First-principles data

compound; symmetry; system; method; remark; result; expt.
Rb2Na4Mn2O5; P42/mnm; -; r2SCAN meta-GGA; -; largest spin moment on one atom 4.170 μB; -
SnSiO4; F-43m; -; DFT (PBE); -; calculated band gap 3.00 eV; -
PtHf4C4Sn; P3m1; -; r2SCAN meta-GGA; -; energy of formation -0.35 eV per atom; -
titanium dioxide; P3221; -; GFN1-xTB (tight binding); -; volume 17.0 Å³ per atom; TiO2 (P42/mnm): volume 10.40 Å³/atom (diffraction)
ordered Cd0.5Zn0.5Se0.5Te0.5; R3m; -; Stillinger-Weber (force field); without LO-TO splitting; top optical phonon 297 cm⁻¹; -
Cu2C; Pnnm; -; PET-MAD-S 1.6 (machine-learned potential); doubtful: it relaxed to a cell whose proportions differ from the given one's by over 8%; "shear modulus (Hill average) 37.25 GPa; Young's modulus (Hill average) 104.1 GPa; Poisson's ratio (Hill average) 0.397; longitudinal speed of sound in a polycrystal 5.505 km/s; transverse speed of sound in a polycrystal 2.275 km/s; elastic Debye temperature 347.8 K"; -
HfTi6N7; I4/mmm; ε_biax = +1% in the (001) plane; PET-OMat-S (machine-learned potential); -; volume 10.1 Å³ per atom; -
Na2InBC2; P-6m2; -; DFT (PBEsol); -; density of states within about 0.2 eV of the Fermi level 0.228 states/eV per atom; -
YSc4AlN6; P4mm; -; MACE-MPA-0 (machine-learned potential); -; volume 11.8 Å³ per atom; -
LaFeAl2O6; Fm-3m; -; r2SCAN meta-GGA; not the ground state; net moment 0.50 μB per atom; -
Ru2MoSi6; I4/mmm; -; DFT-LDA; -; energy of formation -0.41 eV per atom; -
ordered Ge0.3Si0.7; Cm; applied [001]–[010] shear of +4.5%; PBE0@PBE; -; calculated band gap 1.26 eV; Ge0.3Si0.7 (alloy, amorphous): optical gap 1.5 eV (film, hydrogenated amorphous alloy)